DFT results

Formula, Space group, System, Functional, Remark, Result, lab value
orthorhombic Ti3HfCN, "Amm2, #38", uniaxially strained by -2% along [100], DFT (PBE), -, density of states within about 0.2 eV of the Fermi level 0.565 states/eV per atom, -
monoclinic CrMo5Zr2N8, "P2/m, #10", (001)-plane biaxial strain: +2.4%, DFT (PBEsol), -, "density of states within about 0.4 eV of the Fermi level 0.471 states/eV per atom; spin polarisation near the Fermi level 1.51 %; mean in-plane stress, positive in tension 12.15 GPa", -
cubic NbCrPbCaO6, "F-43m, #216", -, r2SCAN meta-GGA, -, largest spin moment on one atom 2.717 μB, -
cubic ScLu3N, "Pm-3m, #221", at a pressure of 1.5 GPa, DFT (PBE), -, density of states within about 0.2 eV of the Fermi level 1.218 states/eV per atom, -
monoclinic GaInAsSb, "Cm, #8", (010)-plane biaxial strain: +3%, DFT (PBEsol), -, volume 30.0 Å³ per atom, -
NiAsS3, -, "2D form, fixed NiPS3 cell", MS2, -, magnetic moment 0.40 μB per atom, -
tetragonal ZnSnO2, "P4/nmm, #129", -, DFT (PBE), doubtful: so small a gap may close between the k-points, computed band gap 0.03 eV, -
ScGa3O6, Cm, +3% biaxial strain in the (001) plane, GFN1-xTB (tight binding), -, "energy relative to the unstrained cell 13.79 meV/atom; mean in-plane stress, positive in tension 6.591 GPa", -
hexagonal W3TaC2, "P6_3/mmc, #194", -, SevenNet-0 (machine-learned potential), -, formation energy 0.01 eV per atom, -
monoclinic SnHfSr2O6, "C2/m, #12", at a pressure of 4.5 GPa, DFT (PBE), -, computed band gap 4.13 eV, -
orthorhombic ZrHfSi2O8, "C222, #21", -, r2SCAN meta-GGA, -, volume 11.3 Å³ per atom, -
cubic AgF, "Pm-3m, #221", -, SCAN, -, volume 13.1 Å³ per atom, AgF (Fm-3m): volume = 14.89 Å³/atom (diffraction)
hexagonal VMoTe4, "P-6m2, #187", -, r2SCAN+rVV10, -, magnetic moment 0.17 μB per atom, -
orthorhombic Ti2LaKO6, "Amm2, #38", -, DFT (PBEsol), -, formation energy -3.19 eV per atom, -
cubic SnRb2I6, "Fm-3m, #225", -, HSE06 hybrid DFT, -, computed smallest direct gap 0.915 eV, -
tetragonal Hf2PbBaO6, "P4/mmm, #123", (001)-plane biaxial strain: -2%, DFT (PBE), -, electron effective mass 0.71 electron masses, -
trigonal MgSr2BaGe2O8, "P-3m1, #164", -, rigid-ion Morse (force field), -, volume 14.4 Å³ per atom, -
orthorhombic Ni4Pt2RuCo, "Pmmm, #47", -, DFT-LDA, -, density 13.92 g/cm³; mean distance to the nearest neighbour 2.516 Å; lattice constant a 3.534 Å; lattice constant b 3.647 Å; lattice constant c 7.265 Å; mean distance from the Ru site to its 12 nearest neighbours 2.566 Å, -
Zr3Sn, Fm-3m, on the lattice of Ti3Sn, DFT (PBEsol), -, lowest optical phonon at the zone centre (negative if imaginary) 173.0 cm⁻¹, -
orthorhombic SiGe7, "Amm2, #38", -, r2SCAN meta-GGA, -, volume 22.5 Å³ per atom, -
GeBiSbSe4, R3m, -, LDA (VWN), -, density of states within about 0.2 eV of the Fermi level 0.390 states/eV per atom, -
orthorhombic Pd6EuSi6, "Ibam, #72", -, PBE+U, -, magnetic moment 0.54 μB per atom, -
cubic Ga3InN4, "Pm-3m, #221", -, SevenNet-0 (machine-learned potential), -, longitudinal speed of sound in a polycrystal 7.489 km/s; transverse speed of sound in a polycrystal 3.958 km/s; elastic Debye temperature 594.0 K, -
trigonal Ge3Si, "P-3m1, #164", "under biaxial strain of +2% in the (11-20) plane, other dimensions fixed", Tersoff (force field), -, lowest optical phonon at the zone centre (negative if imaginary) 73.65 cm⁻¹, -
tetragonal Ru8Nb3Ti, "P-4m2, #115", -, MACE-MPA-0 (machine-learned potential), -, lowest optical phonon at the zone centre (negative if imaginary) -72.70 cm⁻¹, -
half-Heusler CoTiAs, "F-43m, #216", -, DFT (PBE), without LO-TO splitting, highest zone-center phonon 279 cm⁻¹, -
SiC, P63/mmc, -, DFT (PBEsol), -, volume 8.4 Å³ per atom, SiC (R3m): volume = 10.33 Å³/atom (diffraction)
pilsenite (Bi4Te3), -, (0001)-plane biaxial strain: +1.5%, DFT (PBE), -, volume 36.4 Å³ per atom, unstrained Bi4Te3 (R-3m): volume = 34.22 Å³/atom (diffraction)
orthorhombic Ga2CaS4, "Cccm, #66", uniaxially strained by -0.75% along [100], DFT (PBEsol), doubtful, hole mass (harmonic mean over directions) 0.713 m_e, -
cubic ZrO2, Fm-3m, at 9 GPa, GW (G0W0@LDA), -, computed band gap 5.16 eV, "ZrO2 (cubic fluorite, Fm-3m) at ambient pressure: band gap = 5.8 eV (indirect)"
gamma-CuTi, "P4/nmm, #129", "under biaxial strain of +1% in the (100) plane, other dimensions fixed", DFT (PBEsol), -, computed band gap 0.00 eV, -
PbTiN2, P4/nmm, "-3.6% biaxial strain in the (100) plane, other dimensions held", r2SCAN meta-GGA, -, mean distance to the nearest neighbour 2.005 Å; shortest distance from Pb to its first shell of neighbours 2.316 Å; longest distance from Pb to its first shell of neighbours 2.316 Å, -